CsCrN6H18Cl4O8 [R-3] by r2SCAN+U+rVV10 → bulk modulus 22 GPa
C36H30Br2MnO2P2 [P1] by r2SCAN+rVV10 shifted to the HSE06 gap → refractive index at 589 nm (at 46° from b) 1.74, refractive index at 589 nm (at 17° from a) 1.80, refractive index at 589 nm (at 24° from c) 1.82
SrBe6ON4 [C2/c] by r2SCAN meta-GGA → quadrupole coupling size (O) 1.50 MHz, highest NQR line (O) 0.414 MHz
ScFe2Cl8 [Cm] by r2SCAN+U+rVV10 → mean electron effective mass 18.00 m_e
CuIr4Y2P3 [P-4m2] by r2SCAN meta-GGA → states at the Fermi level 0.30 per eV per atom
C10H10CdCl2N2 [P21/c] by r2SCAN + SOC → valence spin splitting 0.00 meV, valence spin splitting coefficient α 0.00 eV Å, conduction spin splitting 0.00 meV, conduction spin splitting coefficient α 0.00 eV Å
Mg3Au2In [Pmc21] by r2SCAN meta-GGA → permittivity at 633 nm (ε1) -21, permittivity at 633 nm (ε2) 15
MgRhZn2 [P4/mmm] by r2SCAN meta-GGA → bulk modulus 120 GPa
GaCeSe2 [P21/m] by r2SCAN meta-GGA → field gradient Vzz (Ga) -13.1 ×10²¹ V/m², field gradient's asymmetry (Ga) 0.17, quadrupole coupling size (Ga) 54.1 MHz, highest NQR line (Ga) 27.2 MHz
Cu4Nb5Si4 [I4/m] by r2SCAN meta-GGA → absorption of a small sphere in water (400 to 700 nm) 13 μm²/μm³, absorption of a small sphere in water (700 to 1350 nm) 4.4 μm²/μm³
ZnPt14Nb [P4/mmm] by r2SCAN meta-GGA → reflectance (450 nm) 68 %, reflectance (550 nm) 73 %, reflectance (633 nm) 73 %, reflectance (650 nm) 73 %
Al11RhCa [C2/m] by r2SCAN meta-GGA → mean Bader basin volume (Ca) 13.9 Å³, mean Bader basin volume (Rh) 32.2 Å³, mean Bader basin volume (Al) 15.8 Å³
Rb2Nb3O5Cl7 [C2/c] by r2SCAN meta-GGA → theoretical band gap 2.8 eV
CrAgSrSe3 [P21/m] by r2SCAN meta-GGA → site moments (Cr) 2.98 μB
UCsBr5 [C2/c] by r2SCAN+U → theoretical band gap 1.9 eV
Pu3PbRb3Se8 [R-3m] by r2SCAN+rVV10 → plasma frequency 0.23 eV, rms Fermi velocity 0.33 ×10⁵ m/s, resistivity times mean free path 398 ×10⁻¹⁶ Ω m², lowest plasma frequency 0.04 eV, highest plasma frequency 0.28 eV, resistivity times mean free path along best axis 269 ×10⁻¹⁶ Ω m²
YLaB12 [P4/mmm] by r2SCAN meta-GGA → width of hyperbolic range 0.00 eV, mean interband ε2 from 800 to 2500 nm 1.0
α-V2Cu3O8 by HSE06 hybrid DFT → theoretical least direct gap 3.32 eV
orthorhombic Bi2Se3 [Pnma] by r2SCAN + SOC → r2SCAN gap with the coupling 0.79 eV; vs experiment: Bi2Se3 (trigonal layered, R-3m): band gap 0.2 eV (optical measurement)
In2Ag2Sr [C2/m] by r2SCAN meta-GGA → reflectance (450 nm) 59 %, reflectance (550 nm) 66 %, reflectance (633 nm) 73 %, reflectance (650 nm) 74 %
Sr2Sb [P4/nmm] by r2SCAN+rVV10 → distance to the next valence band of its spin 0.74 eV
Li3SbS3 [Pna21] by r2SCAN meta-GGA → elastic constant (C11) 38.9 GPa, elastic constant (C12) 14.4 GPa, elastic constant (C13) 16.1 GPa, elastic constant (C22) 74.4 GPa, elastic constant (C23) 19.0 GPa, elastic constant (C33) 55.5 GPa
La4C2N5 [C2/m] by r2SCAN meta-GGA → formation energy -1.2 eV/atom
NbTaCoO6 [P42nm] by r2SCAN+U → nearest neighbours (Nb–O) 1.97 Å, nearest neighbours (Ta–O) 1.97 Å, nearest neighbours (Co–O) 2.09 Å
In2Ti3Sc3 [Pm] by r2SCAN meta-GGA → mean Bader charge (Sc) 1.24 e, mean Bader charge (Ti) 0.12 e, mean Bader charge (In) -2.04 e
V6RuIr5 [Cmmm] by r2SCAN meta-GGA → formation energy -0.5 eV/atom
In5Zn2Y4 [P2/m] by r2SCAN meta-GGA (remark: metallic, and in good metals electrons carry most of the heat) → bulk over shear modulus 2.19, longitudinal sound speed 3.90 km/s, transverse sound speed 2.08 km/s, mean sound speed 2.32 km/s, Debye temperature 238 K, minimum lattice thermal conductivity 0.53 W/(m K)
TiZr2Te4 [C2/m] by r2SCAN+rVV10 → mean Bader basin volume (Zr) 15.9 Å³, mean Bader basin volume (Ti) 12.3 Å³, mean Bader basin volume (Te) 35.1 Å³
Y2Ti4Cu3N3 [C2/c] by r2SCAN meta-GGA → states at the Fermi level per eV per atom of its element (Y 4d) 0.67, states at the Fermi level per eV per atom of its element (Ti 3d) 0.97, states at the Fermi level per eV per atom of its element (Cu 3d) 0.16, states at the Fermi level per eV per atom of its element (N 2p) 0.10
Ta2FeCo [Amm2] by r2SCAN meta-GGA → mean Bader charge (Ta) 1.08 e, mean Bader charge (Fe) -1.03 e, mean Bader charge (Co) -1.12 e
Zn5CoY6 [Immm] by r2SCAN meta-GGA → log moment slope with log volume 0.42, hydrostatic bulk modulus 65.5 GPa
A15 SnNb3 by r2SCAN meta-GGA → states at the Fermi level per eV per atom of its element (Nb 4d) 1.56, states at the Fermi level per eV per atom of its element (Sn 5s) 0.034, states at the Fermi level per eV per atom of its element (Sn 5p) 0.36